Within HSE, monoclinic indium orthovanadate (C2/m, monoclinic) is found to have a volume of 14 Å³/atom. Experiment gives InVO4 (Cmcm) a volume of 13.53 Å³/atom (diffraction).
Within BSE on r²SCAN, Ca4HfN4 (P-1, triclinic) is found to have a linear dichroism of the N K edge of 1.34 Mb and a depth of the N K edge's first peak under the conduction band by the Bethe-Salpeter equation of -2.7 eV.
Within Boltzmann equation in PET-MAD, on a structure that the potential relaxed and DFT didn't, Sr3ScB3O9 (R-3, rhombohedral) (temperature: 300) is found to have a mean lattice thermal conductivity at 300 K by the Boltzmann equation in a learned potential of 1.85 W/(m K), a lattice thermal conductivity in its best direction at 300 K by the Boltzmann equation in a learned potential of 2.19 W/(m K), a lattice thermal conductivity in its worst direction at 300 K by the Boltzmann equation in a learned potential of 1.68 W/(m K), a ratio of the best direction's lattice thermal conductivity to the worst's at 300 K by the Boltzmann equation in a learned potential of 1.30, a mean lattice thermal conductivity with one isotope of each element at 300 K by the Boltzmann equation in a learned potential of 1.86 W/(m K) and a mean width of the phonons, as a share of their frequency, at 300 K by the Boltzmann equation in a learned potential of 2.57 %.
Within r²SCAN+U, Ba2CeCu4O8 (Cmmm, orthorhombic) is found to have a largest atomic moment of 0.60 μB, a magnetisation of 0.00 T, a size of the spin polarisation at Fermi level of 0.00 % and a lead of parallel spins over the best other order of -104 meV per magnetic atom.